When AgBi2FeS5 [P2/m, #10] is calculated with r2SCAN, the maximum local moment m_max is 3.37 Bohr magnetons, the saturation magnetization is 0.00 T and the E(lowest non-FM order) − E(FM) is -429 meV per magnetic atom.

When Sr3CuFe2O8 [Pmmm, #47] is calculated with r2SCAN, the formation energy from the elements is -2.18 eV per atom.

We ran r2SCAN+rVV10 on RbKIF2 [I4/mmm, #139] and found that its formation energy from the elements is -2.32 eV per atom.

We ran PBE on K2PdO3 [C2/m] and found that its volume is 14.6 Å³/atom.

We ran r2SCAN+rVV10 on CsRbCr2Cl6 [P4/mmm, #123] and found that its formation energy from the elements is -1.87 eV per atom.

We ran r2SCAN on LiLa3SnS7 [P63, #173] and found that its electronic part of the relative permittivity at the r²SCAN level is 6.44.

We ran G0W0@r2SCAN, before the exciton on YAlF6 [Fm-3m, #225] and found that its computed G0W0 band gap without excitonic effects is 12.17 eV.

We ran r2SCAN on LiMgAgC4 [P2/c] and found that its density is 2.57 g cm⁻³, its decomposition energy ΔEd (compound minus competing phases) is 508 meV per atom and its atomisation energy per atom is 4.81 eV per atom.

When NaLaZr2O6 [R3, #146] is calculated with r2SCAN+rVV10, the density is 5.43 g cm⁻³ and the atomisation energy per atom is 6.94 eV per atom.

We ran r2SCAN+rVV10 on PdAl2S4 [I4/m, #87] and found that its density is 3.39 g cm⁻³, its decomposition energy ΔEd (compound minus competing phases) is 62 meV per atom and its atomisation energy per atom is 4.44 eV per atom.

We ran r2SCAN+rVV10 on As [R3, #146] and found that its volume is 22.4 Å³/atom. In the lab, As (R-3m) shows a volume of 21.30 Å³/atom (4 K, diffraction).

We ran r2SCAN+rVV10 on LiRuO3 [R3c, #161] and found that its volume is 9.5 Å³/atom.